formula  symmetry  case  theory  result  experiment
Ag3BO3-II  R-3c  -  r²SCAN  magnetization M 0.00 μB per atom  -
YbIr3B2  P6/mmm  -  r²SCAN  max. atomic moment 0.29 μ_B; μ0M 0.00 T; magnitude of the spin polarization at the Fermi level 0.0 %; E(lowest non-FM order) − E(FM) -1 meV per magnetic atom  -
LaBiS3  Pnma  -  HSE06+D3  formation energy from the elements -1.46 eV/atom  -
Ca3La2Ag5  R-3m  -  r²SCAN  magnetization M 0.00 μB per atom  -
Hf2Re3Pt  P63/mmc  -  r²SCAN  magnetization M 0.00 μB per atom  -
Au2HgP2  Cmcm  -  r²SCAN+rVV10  V/N 20.6 Å3/atom  -
YNbSe2Br5  F222  -  r²SCAN+D4  V/N 31.6 Å3/atom  -
MnNi4Pt  Amm2  -  r²SCAN  crystal density 11.28 g/cc; ΔE vs. competing phases 48 meV per atom; atomization energy per atom 4.79 eV/atom; N(EF) 0.66 per eV per atom  -
CoF3  Fd-3m  -  r²SCAN+rVV10  crystal density 3.05 g/cc; ΔE vs. competing phases 50 meV per atom; atomization energy per atom 4.04 eV/atom  CoF3 (R-3c): cohesive energy 3.77 eV per atom (heats of formation); CoF3 (hexagonal, R-3c): density 3.88 g/cm³
Sc2ClF5  Amm2  -  r²SCAN+rVV10  bulk modulus B0 54 GPa  -
Ni3S2  R-3c  -  r²SCAN  magnetization M 0.00 μB per atom  -
U2Re2Os  R-3m  -  r²SCAN  crystal density 19.19 g/cc; atomization energy per atom 6.86 eV/atom; N(EF) 1.25 per eV per atom  -
GdCoB4  Pbam  -  r²SCAN  V/N 9.7 Å3/atom  -
Pt3Ga3Ge4  Im-3m  no spin  r²SCAN+rVV10  formation energy from the elements -0.35 eV/atom  -
AgMnTe2  I-42d  -  r²SCAN  formation energy from the elements -0.27 eV/atom  -
CsHg2AlF6  Imma  -  r²SCAN  crystal density 6.60 g/cc; atomization energy per atom 3.75 eV/atom  -
La2CuAuGa4  Amm2  -  r²SCAN  crystal density 8.01 g/cc; ΔE vs. competing phases 24 meV per atom; atomization energy per atom 4.01 eV/atom; N(EF) 0.53 per eV per atom  -
Cu2Ni2MnF10  P2_1/c  -  r²SCAN+U  max. atomic moment 4.13 μ_B; μ0M 0.00 T; E(lowest non-FM order) − E(FM) -42 meV per magnetic atom  -
SrV2F6  P-31m  -  r²SCAN  max. atomic moment 2.25 μ_B; μ0M 0.00 T; E(lowest non-FM order) − E(FM) -39 meV per magnetic atom  -
aurivilliusite (Hg2OI)  -  -  GGA-PBE  crystal density 8.03 g/cc; ΔE vs. competing phases 7 meV per atom; atomization energy per atom 1.48 eV/atom  -
NbBr4  C2/m  -  r²SCAN+D4  V/N 29.6 Å3/atom  volume 28.93 Å³/atom (298 K, diffraction)
NaH4BO4  I4_1/a  -  r²SCAN+rVV10  formation energy from the elements -1.65 eV/atom  NaH4BO4 (P-1): formation enthalpy -1.64 eV/atom (298 K)
SrSO4·H2O  C2/c  -  DD-r²SCANH with spin-orbit coupling  calculated VBM–CBM gap 9.82 eV  -
MnFePd2Pt  I4_1/amd  -  r²SCAN  magnetization M 0.00 μB per atom  -
BaAg2TiSe4  Cc  -  HSE  calculated VBM–CBM gap 2.24 eV  -
cubic Mg2Sn  -  -  GGA-PBE  magnetization M 0.00 μB per atom  -
PbAu2O4  I4_1/a  -  r²SCAN+rVV10  V/N 14.1 Å3/atom  -
V2MoFe2Be18  Fd-3m  -  r²SCAN  V/N 9.4 Å3/atom  -
LiYZr2O6  Pca2_1  -  r²SCAN  magnetization M 0.00 μB per atom  -
ordered Mg0.5Hg0.5O  R-3m  -  r²SCAN  crystal density 8.00 g/cc; ΔE vs. competing phases -2 meV per atom; atomization energy per atom 3.65 eV/atom  -
ordered Ba0.5Sr0.5As  P2_12_12_1  -  GGA-PBE  formation energy from the elements -1.02 eV/atom  -
BaFeO3  Cmcm  -  r²SCAN+U  V/N 15.6 Å3/atom  BaFeO3 (R3m): volume 13.08 Å³/atom (293 K, diffraction)